Experiment gives the (110) surface of GaAs (F-43m) an electron affinity of 4.05 eV (single crystal, (110) face, cleaved surface). According to PBEsol, the zinc-blende GaAs(110) surface (12.1 Å film) has an electron affinity of 4.11 eV.
According to PBE, a (10-10) film of TaN (about 8 Å thick, with V for the outermost Ta) has a work function of 3.80 eV.
At the PBE level, a neutral aluminum vacancy (site 3 of 6) in trigonal Al3 As1 Sb2 (space group P3m1) (48-atom cell, from the pure elements) (remark: doubtful) shows a defect formation energy of 2.39 eV.
At the PBE+D3(BJ) level, trigonal Ga2 S1 Se1 (space group P3m1) shows a lattice constant a of 3.695 Å and a lattice constant c of 15.63 Å.
At the PBEsol level, trigonal Al1 As2 In2 Sb1 (space group P3m1) shows a shear modulus (Hill average) of 25.77 GPa, a Young's modulus (Hill average) of 66.83 GPa, an elastic constant C11 of 91.22 GPa, an elastic constant C12 of 38.69 GPa, an elastic constant C13 of 31.89 GPa and an elastic constant C33 of 106.0 GPa.
At the PBEsol+D3 level, the (11-20) surface of MgZnTe2 (space group R3m) (8.8 Å film) shows an ionization energy of 5.52 eV.
Experiment gives Fe0.6Ni0.4 (alloy, Fm-3m) a saturation moment per atom of 1.82 μB. According to PBE, tetragonal Fe3 Ni2 (space group I4/mmm) has a net moment of 1.80 μB/atom.
According to LDA, Heusler LiPd$_2$Ge (space group Fm$\bar{3}$m) has a density of states within about 0.2 eV of the Fermi level of 0.447 states/eV per atom and a mean Fermi velocity of 7.128 10⁵ m/s.
According to PBE, hexagonal Ag1 C2 K1 Mo2 (space group P$\bar{6}$m2) has a lattice constant a of 3.160 Å and a lattice constant c of 10.99 Å.
Measurements on Cu3AsS4 (Pmn21) find a formation enthalpy of -172.2 kJ/mol, or -0.2231 eV/atom (powder, 298 K, EMF). At the PET-OMat-S (machine-learned potential) level, orthorhombic Cu$_3$AsS$_4$ shows an energy of formation of -0.21 eV/atom.
At the r²SCAN level, Ag substituting for Li in Li3NbS4 (space group P-43m) (1 in 12) shows a lattice constant a of 6.059 Å and a mean distance from the doped site to its 4 nearest neighbours of 2.581 Å.
According to r²SCAN, a substitutional iodine atom in cubic Se (space group Pm$\bar{3}$m) (1 in 64) has a lattice constant a of 2.828 Å, a mean distance from the doped site to its 6 nearest neighbours of 3.044 Å and a change in volume per atom of 1.466 %.